Simulation summary

## trigonal BaMnOsO₆ [P312]
SCAN results
largest single-site spin moment (m_max): 2.742 μ_B

## elpasolite Cs₂NaYbF₆
GGA-PBEsol results
frequency of the lowest Γ-point optical mode (negative values denote imaginary frequencies): 68.53 cm^-1
relative permittivity εr (electronic contribution, averaged over directions): 2.342
orientationally averaged refractive index in the long-wavelength limit: 1.530
refractive index difference ne − no: 0.000

## cubic copper(I) tetracyanoborate [P4̄3m], +2% (110) biaxial strain
r²SCAN results
calculated Eg (direct): 3.507 eV

## AuGaCl4 [P-1]
HSE06+D3(BJ) results
calculated bandgap energy: 3.91 eV

## Lu6O3N2 [C2/m], +0.75% biaxial strain in the (100) plane
r²SCAN results
N(E) within ~0.4 eV of EF: 0.332 states/eV per atom
strain energy Es: 1.556 meV per atom
mean in-plane stress (negative in compression): 2.308 GPa

## tetragonal Ta₄TiCrFe₂ [P4/mmm], in the unit cell of Ta₄TiNbFe₂
rMS-RPBEl results
N(E) within ~0.2 eV of EF: 0.634 states/eV per atom
degree of spin polarisation around EF: 18.97 %
largest single-site spin moment (m_max): 1.140 μ_B

## orthorhombic Al₃NAs₂ [Imm2]
GGA-PBEsol results
N(E) within ~0.2 eV of EF: 0.042 states/eV per atom

## rhombohedral AuVS₂ [R3̄m], P = 20 GPa
PET-MAD-S 1.6 (machine-learned potential) results
mean atomic volume: 14.8 A^3/atom
measured: AuVS2 (P63/mmc) at ambient pressure: volume = 16.49 Å³/atom (diffraction)

## hexagonal niobium(II) sulfide [P6̄m2]
rSCAN results
N(E) within ~0.2 eV of EF: 0.607 states/eV per atom
average band velocity magnitude at EF: 5.731 10⁵ m/s

## tetragonal WMo₂Co₂ [I4mm]
GGA-PBEsol results
mean atomic volume: 13.3 A^3/atom

## trigonal Ti₂Se₃Te [P3m1]
rev-vdW-DF2 results
mean atomic volume: 23.3 A^3/atom

## tetragonal LiZnBN₂ [I4̄m2]
GGA-PBEsol results
θD from elastic constants: 434.9 K